C3H8NNaO6S (P21/c): theory against experiment

Volume: calculated: r²SCAN+rVV10 9.02 Å³/atom | measured: 9.44 Å³/atom (298 K, diffraction)